Simulation summary

According to HISS, Ta5Rh (C2/m) has a mean atomic volume of 17.1 A^3/atom.
According to hybrid DFT (HSE06), K2YCoO4 (Pm) has a calculated VBM–CBM gap of 3.56 eV.
According to DFT (PBEsol), SrCaMg4P2As2 (Cm) (remark: doubtful) has an electron band mass of 0.37 mₑ.
According to r²SCAN+D3(BJ)-ATM, ZrWSn2S8 (C2/m) has a mean atomic volume of 23.0 A^3/atom.
At the DFT (PBEsol) level, Ag5Y (P4/mmm) shows a bulk modulus K of 97 GPa.
At the DFT (r2SCAN) level, InHgBi2P2 (Pm) shows a N(E) within ~0.2 eV of E_F of 0.370 states/eV per atom.
According to DFT (r2SCAN), Cs2AgYCl6 (Fm-3m) has a frequency of the lowest Γ-point optical mode (negative values denote imaginary frequencies) of 21.81 cm^-1.
According to HISS+SOC, Hg2Zn2SSe3 (R3m) has a calculated VBM–CBM gap of 0.85 eV.
According to DFT (PBEsol), Sc4HfZrCo6 (I4/mmm) has a frequency of the lowest Γ-point optical mode (negative values denote imaginary frequencies) of 85.98 cm^-1.
At the DFT (r2SCAN) level, ScVO4 (scandium orthovanadate) (P2/c) shows a mean atomic volume of 10.2 A^3/atom. Measurements on ScVO4 (I41/amd) find a volume of 11.79 Å³/atom (296 K, diffraction).
At the hybrid DFT (HSE06) level, Ag2ScPd2 (C2/m) shows a calculated VBM–CBM gap of 0.00 eV.
According to r²SCAN+SOC, ZnTl2SiP4 (I-42m) has a mean atomic volume of 22.7 A^3/atom.